## strontium zinc nitride (Sr2ZnN2) [I4/mmm]
GW (G₀W₀@PBE) results
calculated energy band gap: 1.68 eV

## AlB2N2P [I-4m2]
DFT (PBEsol) results
directionally averaged hole effective mass (harmonic mean): 0.371 mₑ
Hill-averaged shear modulus GH: 166.8 GPa
E_Hill: 398.1 GPa
C11: 471.3 GPa
C12: 32.12 GPa

## spinel CdAl2S4 [Fd-3m]
PET-OMAD-S (machine-learned potential) results
volume per atom: 19.2 Å³ per atom
measured: CdAl2S4 (I-4): volume 22.82 Å³/atom (diffraction)

## LiPN2 [I-42d]
PBEsol+D3 results
directionally averaged hole effective mass (harmonic mean): 1.211 mₑ